Simulation summary

* NaSn2 [C2/m], Pb substituting for Sn (site 2 of 5), 1 in 16: DFT (LDA) (remark: doubtful) density of states within about 0.4 eV of the Fermi level 0.194 states/eV per atom
* LaY3Al4O12 [Im-3m, no. 229]: DFT-PBE volume 10.4 Å³ per atom
* LaLuAl2O6 [R3]: DFT-PBE transverse speed of sound in a polycrystal 3.814 km/s, elastic Debye temperature 570.1 K
* KO3Br [R3m, no. 160], (11-20) slab, 8.9 Å film: PBEsol+D3 ionization energy 6.48 eV
* W2MoSi6 [C222, no. 21], (001) slab, 19.9 Å film: PET-OMat-S (machine-learned potential) surface energy 1.64 J/m²
* TiMo2 [Fmmm, no. 69], (010) slab, 4.6 Å film: PET-OMat-S (machine-learned potential) surface energy 2.34 J/m²
* θ-Al2Cu [I4/mcm], (100) surface, 12.1 Å film: DFT-PBE surface energy 1.32 J/m²
* Sb2Te3 [Pnma, no. 62]: DFT (LDA) hole mass (harmonic mean over directions) 2.231 m_e; vs measured: Sb2Te3 (R-3m): hole mass 0.34 m_e (300 K)
* VO2 [Pnma, no. 62], (001) slab, 12.6 Å film: DFT-PBEsol surface energy 1.09 J/m²
* rhombohedral MoS2, atomically thin sheet, 1 layer: DFT (LDA) ionization energy 6.17 eV; vs measured: MoS2 (2H monolayer, P63/mmc): ionisation energy 6.02 eV (monolayer, UPS)
* ordered AgCl0.5Br0.5 [Imma, no. 74], cadmium-for-silver substitution (Cd_{Ag}) (next to 2 Br and 4 Cl), 1 in 16: DFT-PBE lattice constant a 8.157 Å, lattice constant b 11.57 Å, lattice constant c 8.150 Å, mean distance from the doped site to its 6 nearest neighbours 2.753 Å, change in volume per atom 2.394 %
* HfTa2C3 [Immm], (010) surface, 4.5 Å film: DFT-PBEsol mean distance to the nearest neighbour 2.163 Å, distance between the film's outermost nuclei 2.318 Å, shortest distance between two atoms 2.126 Å